Simulation summary

Task: estimate the DFT-PBEsol result for K2TaNbO6 in R3m.
Answer: computed smallest direct gap 2.189 eV

Q: What does DFT-PBEsol give for CuAgEu2As2 in P-6m2, hexagonal (on the lattice of Eu2AgCuP2)?
A: The largest spin moment on one atom is 6.549 μB.

Task: estimate the PET-OMat-S (machine-learned potential) result for Ga2AlN3 in P3m1 (at 3 GPa).
Answer: volume 11 Å³/atom

Task: estimate the GFN1-xTB (tight binding) result for hexagonal boron nitride (-3% uniaxial strain along [1-100]).
Answer: volume 9 Å³/atom
Experiment gives unstrained BN (P63/mmc) a volume of 9.04 Å³/atom (diffraction).

Task: estimate the DFT (r2SCAN) result for TiTaO4 in P-421m (-1.5% biaxial strain in the (001) plane).
Answer: lattice constant a 4.640 Å, lattice constant c 6.230 Å, density 7.250 g/cm³, mean distance to the nearest neighbour 1.961 Å, shortest distance from Ti to its first shell of neighbours 1.956 Å and longest distance from Ti to its first shell of neighbours 2.106 Å

Q: What does optB86b-vdW+U give for MgCd2CoO4 in Cm (-4.5% uniaxial strain along [001])?
A: The largest spin moment on one atom is 2.655 μB.

Task: estimate the DFT-PBE result for MnCuSb in I-4m2, tetragonal (+1% biaxial strain in the (100) plane) (remark: doubtful: the average over energy may be far from the value at the Fermi level itself, and can even change the other way).
Answer: density of states within about 0.4 eV of the Fermi level 0.367 states/eV per atom

Task: estimate the PET-OMAD-S+D3(BJ) (machine-learned potential) result for demicheleite-(I) (bismuth sulfoiodide) (-1.5% uniaxial strain along [100]).
Answer: energy relative to the unstrained cell 0.852 meV/atom and uniaxial stress, positive in tension -0.687 GPa

Task: estimate the PBE+D3(BJ) result for MoTiS3Se in P3m1, trigonal (-1.5% uniaxial strain along [11-20]).
Answer: density of states within about 0.2 eV of the Fermi level 0.205 states/eV per atom

Q: What does PBE+D3(BJ) give for Sn3CdO4 in Pmm2, orthorhombic (at 1.5 GPa) (remark: doubtful)?
A: The density of states within about 0.2 eV of the Fermi level is 0.101 states/eV per atom.

Task: estimate the DFT-PBEsol result for zinc germanium nitride (ZnGeN2) in P3m1, trigonal (+0.75% biaxial strain in the (0001) plane).
Answer: volume 12 Å³/atom
Experiment gives unstrained ZnGeN2 (Pna21) a volume of 11.40 Å³/atom (diffraction).

Q: What does GW (G0W0@LDA) give for CdI2-type hafnium disulfide (+1.6% biaxial strain in the (0001) plane)?
A: The computed band gap is 1.9 eV.
In experiments on unstrained HfS2 (P-3m1), the band gap is 1.9 eV.